Simulation summary

Compound, Space group, Method, Result, experimental value
Ni2LiP2, "I4/mmm, No. 139", DFT (r2SCAN), electron phonon coupling lambda 0.38; three lowest branches share of lambda 44 %; superconducting temperature 0.22 K; superconducting temperature anisotropic 0.32 K; superconducting temperature by McMillan's formula 0.26 K; superconducting temperature by Allen and Dynes formula 0.26 K, -
AuSn, Pnma, PBEsol with spin–orbit coupling, electron phonon coupling lambda 0.74; three lowest branches share of lambda 29 %; superconducting temperature 2.3 K; superconducting temperature anisotropic 2.4 K; superconducting temperature by McMillan's formula 2.6 K; superconducting temperature by Allen and Dynes formula 2.7 K, "AuSn (B8_1, P63/mmc): superconducting temperature 1.25 K"
Cu2CaGe2, "I4/mmm, No. 139", DFT (r2SCAN), electron phonon coupling lambda 0.31; three lowest branches share of lambda 36 %; superconducting temperature 0.00 K; superconducting temperature anisotropic 0.00 K; Sommerfeld coefficient with phonon enhancement 4.5 mJ/(K² mol of formula units); states of both spins at Fermi level 0.29 per eV per atom, -
hexagonal ZrP, P63/mmc, DFT (r2SCAN), electron phonon coupling lambda 0.25; three lowest branches share of lambda 18 %; superconducting temperature 0.00 K; superconducting temperature anisotropic 0.00 K; Sommerfeld coefficient with phonon enhancement 1.9 mJ/(K² mol of formula units); states of both spins at Fermi level 0.32 per eV per atom, -
NiFe15, "Pm-3m, No. 221", DFT (PBEsol), "electron phonon coupling lambda (carriers by spin, minority) 0.36; transport electron phonon coupling (carriers by spin, minority) 0.43", -
Mg3Ru2, P4132, DFT (r2SCAN), electron phonon coupling lambda 0.26; three lowest branches share of lambda 5 %; superconducting temperature 0.00 K; superconducting temperature anisotropic 0.00 K; Sommerfeld coefficient with phonon enhancement 5.8 mJ/(K² mol of formula units); states of both spins at Fermi level 0.39 per eV per atom, -
Ta3W, P4/mmm, DFT (r2SCAN), electron phonon coupling lambda 0.70; three lowest branches share of lambda 39 %; superconducting temperature 3.9 K; superconducting temperature anisotropic 4.1 K; superconducting temperature by McMillan's formula 4.2 K; superconducting temperature by Allen and Dynes formula 4.3 K, -
Zn9Mg2Ca, "R-3m, No. 166", DFT (r2SCAN), electron phonon coupling lambda 0.36; three lowest branches share of lambda 16 %; superconducting temperature 0.11 K; superconducting temperature anisotropic 0.11 K; superconducting temperature by McMillan's formula 0.13 K; superconducting temperature by Allen and Dynes formula 0.13 K, -
Ga2Rh3Mn, "P-3m1, No. 164", DFT (PBEsol), "electron phonon coupling lambda (carriers by spin, minority) 0.09; transport electron phonon coupling (carriers by spin, minority) 0.10", -
Au4Al, P213, DFT (r2SCAN), electron phonon coupling lambda 0.64; three lowest branches share of lambda 14 %; superconducting temperature 1.4 K; superconducting temperature anisotropic 1.5 K; superconducting temperature by McMillan's formula 1.7 K; superconducting temperature by Allen and Dynes formula 1.7 K, superconducting temperature 0.7 K
Y2Ga3Si, Pmm2, DFT (r2SCAN), electron phonon coupling lambda 0.52; three lowest branches share of lambda 51 %; superconducting temperature 0.91 K; superconducting temperature anisotropic 0.97 K; superconducting temperature by McMillan's formula 1.1 K; superconducting temperature by Allen and Dynes formula 1.1 K, -
In8Ag4Sr, "I4/mmm, No. 139", DFT (r2SCAN), electron phonon coupling lambda 0.55; three lowest branches share of lambda 20 %; superconducting temperature 0.83 K; superconducting temperature anisotropic 0.86 K; superconducting temperature by McMillan's formula 0.95 K; superconducting temperature by Allen and Dynes formula 0.98 K, -
Zn2Pd2Ba3, "Immm, No. 71", DFT (r2SCAN), electron phonon coupling lambda 0.49; three lowest branches share of lambda 28 %; superconducting temperature 0.51 K; superconducting temperature anisotropic 0.53 K; superconducting temperature by McMillan's formula 0.58 K; superconducting temperature by Allen and Dynes formula 0.59 K, -
Nb2BN, Cmcm, DFT (r2SCAN), electron phonon coupling lambda 0.58; three lowest branches share of lambda 42 %; superconducting temperature 3.4 K; superconducting temperature anisotropic 11 K; superconducting temperature by McMillan's formula 4.0 K; superconducting temperature by Allen and Dynes formula 4.1 K, -
Co2NiS4, "Fd-3m, No. 227", DFT (r2SCAN), electron phonon coupling lambda 0.34; three lowest branches share of lambda 19 %; superconducting temperature 0.00 K; superconducting temperature anisotropic 0.11 K; Sommerfeld coefficient with phonon enhancement 10 mJ/(K² mol of formula units); states of both spins at Fermi level 0.47 per eV per atom, -
ScMg2Rh3, P-3m1, DFT (r2SCAN), electron phonon coupling lambda 0.13; three lowest branches share of lambda 33 %; superconducting temperature 0.00 K; superconducting temperature anisotropic 0.00 K; Sommerfeld coefficient with phonon enhancement 6.4 mJ/(K² mol of formula units); states of both spins at Fermi level 0.40 per eV per atom, -
Pt5Ba, "P6/mmm, No. 191", DFT (r2SCAN), electron phonon coupling lambda 0.31; three lowest branches share of lambda 28 %; superconducting temperature 0.00 K; superconducting temperature anisotropic 0.00 K; Sommerfeld coefficient with phonon enhancement 9.4 mJ/(K² mol of formula units); states of both spins at Fermi level 0.51 per eV per atom, -
SrRhGa4, Pmma, DFT (r2SCAN), electron phonon coupling lambda 0.45; three lowest branches share of lambda 19 %; superconducting temperature 0.44 K; superconducting temperature anisotropic 0.48 K; superconducting temperature by McMillan's formula 0.52 K; superconducting temperature by Allen and Dynes formula 0.53 K, -
Sc3GeSe2, "Immm, No. 71", DFT (r2SCAN), electron phonon coupling lambda 0.22; three lowest branches share of lambda 13 %; superconducting temperature 0.00 K; superconducting temperature anisotropic 0.00 K; Sommerfeld coefficient with phonon enhancement 5.4 mJ/(K² mol of formula units); states of both spins at Fermi level 0.31 per eV per atom, -
Mo5B2P, "I4/mcm, No. 140", DFT (r2SCAN), electron phonon coupling lambda 1.06; three lowest branches share of lambda 25 %; superconducting temperature 14 K; superconducting temperature anisotropic 14 K; superconducting temperature by McMillan's formula 14 K; superconducting temperature by Allen and Dynes formula 15 K, -
PtCo4, "I4/m, No. 87", DFT (PBEsol), "electron phonon coupling lambda (carriers by spin, minority) 0.77; transport electron phonon coupling (carriers by spin, minority) 0.81", -
PbAgLi2, "F-43m, No. 216", PBEsol with spin–orbit coupling, electron phonon coupling lambda 0.48; three lowest branches share of lambda 61 %; superconducting temperature 0.44 K; superconducting temperature anisotropic 0.45 K; superconducting temperature by McMillan's formula 0.58 K; superconducting temperature by Allen and Dynes formula 0.59 K, -
NiHf2, "I4/mcm, No. 140", PBEsol with spin–orbit coupling, electron phonon coupling lambda 0.44; three lowest branches share of lambda 40 %; superconducting temperature 0.33 K; superconducting temperature anisotropic 0.27 K; superconducting temperature by McMillan's formula 0.40 K; superconducting temperature by Allen and Dynes formula 0.41 K, superconducting temperature 0.87 K (C16)
Nb5Ge, Cmmm, DFT (r2SCAN), electron phonon coupling lambda 0.56; three lowest branches share of lambda 32 %; superconducting temperature 2.1 K; superconducting temperature anisotropic 2.1 K; superconducting temperature by McMillan's formula 2.4 K; superconducting temperature by Allen and Dynes formula 2.4 K, -
Sr2Ca6Ir, Fm-3m, DFT (r2SCAN), electron phonon coupling lambda 0.15; three lowest branches share of lambda 22 %; superconducting temperature 0.00 K; superconducting temperature anisotropic 0.00 K; Sommerfeld coefficient with phonon enhancement 21 mJ/(K² mol of formula units); states of both spins at Fermi level 0.86 per eV per atom, -
Ag2Pd, "C2/m, No. 12", DFT (r2SCAN), electron phonon coupling lambda 0.09; three lowest branches share of lambda 19 %; superconducting temperature 0.00 K; superconducting temperature anisotropic 0.00 K; Sommerfeld coefficient with phonon enhancement 2.2 mJ/(K² mol of formula units); states of both spins at Fermi level 0.28 per eV per atom, -
Cu3BiSe4, "I-42m, No. 121", PBEsol with spin–orbit coupling, electron phonon coupling lambda 0.49; three lowest branches share of lambda 39 %; superconducting temperature 0.51 K; superconducting temperature anisotropic 0.64 K; superconducting temperature by McMillan's formula 0.64 K; superconducting temperature by Allen and Dynes formula 0.66 K, -
Ti2HfO, "Cmmm, No. 65", PBEsol with spin–orbit coupling, electron phonon coupling lambda 0.24; three lowest branches share of lambda 30 %; superconducting temperature 0.00 K; superconducting temperature anisotropic 0.00 K; Sommerfeld coefficient with phonon enhancement 5.5 mJ/(K² mol of formula units); states of both spins at Fermi level 0.47 per eV per atom, -
Au3Hf, "Pmmn, No. 59", PBEsol with spin–orbit coupling, electron phonon coupling lambda 0.36; three lowest branches share of lambda 31 %; superconducting temperature 0.00 K; superconducting temperature anisotropic 0.00 K; Sommerfeld coefficient with phonon enhancement 5.0 mJ/(K² mol of formula units); states of both spins at Fermi level 0.39 per eV per atom, -
Hg3Y, "P6_3/mmc, No. 194", PBEsol with spin–orbit coupling, electron phonon coupling lambda 0.62; three lowest branches share of lambda 25 %; superconducting temperature 1.2 K; superconducting temperature anisotropic 1.2 K; superconducting temperature by McMillan's formula 1.4 K; superconducting temperature by Allen and Dynes formula 1.4 K, "superconducting temperature 1 K (give or take 0.1, from the specific heat, on single crystals)"
Sn2Pd6As, "P-62m, No. 189", PBEsol with spin–orbit coupling, electron phonon coupling lambda 0.24; three lowest branches share of lambda 50 %; superconducting temperature 0.00 K; superconducting temperature anisotropic 0.00 K; Sommerfeld coefficient with phonon enhancement 5.0 mJ/(K² mol of formula units); states of both spins at Fermi level 0.19 per eV per atom, -
Pd2CaAs2, "I4/mmm, No. 139", DFT (r2SCAN), electron phonon coupling lambda 0.57; three lowest branches share of lambda 50 %; superconducting temperature 1.2 K; superconducting temperature anisotropic 1.4 K; superconducting temperature by McMillan's formula 1.4 K; superconducting temperature by Allen and Dynes formula 1.4 K, "electron–phonon coupling constant 0.474 (by McMillan's formula, inverted McMillan formula from Tc and the Debye temperature), superconducting temperature 1.27 K (ThCr2Si2 type, collapsed tetragonal)"